Calculated properties

PET-MAD-S 1.6 (machine-learned potential) run on Hf3WS4Se4 (space group Cm), ordered Cm structure with 50% unlike-atom pairs (remark: doubtful: a label or description may not fit the structure that was computed) finished: energy relative to the R3m ordering = 0.955 meV atom⁻¹
MS1 run on Cu3PtCo3 (space group R3m) (remark: doubtful: it includes the strain energy of another functional's geometry) finished: formation energy from the elements = 0.0 eV/atom
DFT (r2SCAN) run on Hg3Be3SeTe5 (space group P3m1), +1% [0001] uniaxial strain finished: unit-cell parameter a = 4.228 Å, c lattice constant = 21.65 Å, density = 6.670 g/cm³, nearest-neighbor distance averaged over all atoms = 2.530 Å, minimum first-shell coordination distance d_min of Se = 2.220 Å, longest Se bond length in the first coordination shell = 2.220 Å
WC run on Ba5Se4Te (space group I4/m) finished: calculated bandgap energy = 1.8 eV
LDA+U run on FeRb2F5 (space group P4/mmm), -3% [001] uniaxial strain finished: maximum site-projected spin moment = 4.276 μB; vs expt.: unstrained FeRb2F5 (Pnma): ordered moment 3.5 μB (for Fe, extrapolated to 0 K)
DFT (r2SCAN) run on RuFeCoGa (space group P42/mmc) finished: magnetic moment = 1.2 Bohr magnetons per atom
DFT-PBEsol run on Pd5Eu (space group P6/mmm), constrained to the EuNi5 lattice finished: magnetic moment = 1.1 Bohr magnetons per atom
PET-OMat-S (machine-learned potential) run on Li8Pd (space group I4/mmm) finished: volume = 17 Å³ per atom
DFT (LDA) run on CdCu7 (space group Fm-3m), constrained to the Cu7In lattice finished: calculated bandgap energy = 0.0 eV
PET-OMat-S (machine-learned potential) run on strontium iron tungstate (Sr2FeWO6) (space group Fm-3m) finished: volume = 13 Å³ per atom; vs expt.: Sr2FeWO6 (P21/c): volume 12.57 Å³/atom (diffraction)
MACE-MPA-0 (machine-learned potential) run on ScInTeS5 (space group P1) finished: G_VRH = 7.80 GPa, modulus of elasticity (Hill average) = 18.96 GPa, νH = 0.216, polycrystalline longitudinal sound velocity = 2.646 km/s, transverse elastic wave velocity in the polycrystal = 1.592 km/s, ΘD (elastic) = 168.3 K
HSE06+D3 run on C4H9NO2Se (space group P-1) finished: calculated lowest direct bandgap = 5.287 eV
evGW@r²SCAN run on AgCdAlTe3 (space group Cm), +0.8% biaxial strain in the (001) plane finished: calculated lowest direct bandgap = 1.613 eV
DFT-PBEsol run on GeBiSbTe4, 2D sheet, isotropic in-plane strain of +1.2% (remark: doubtful: the gap is so narrow that the bands may be inverted) finished: average electron effective mass = 0.09 mₑ
hybrid DFT (HSE06) run on palmierite-type strontium orthovanadate, under biaxial strain of +2% in the (10-10) plane finished: volume = 14 Å³ per atom; vs expt.: unstrained Sr3V2O8 (R-3m): volume 14.10 Å³/atom (diffraction)
hybrid DFT (HSE06) run on MgPt2Zr (space group P4_2/mmc) finished: density of electronic states g(E) within roughly 0.4 eV on either side of the Fermi level = 0.460 states/eV per atom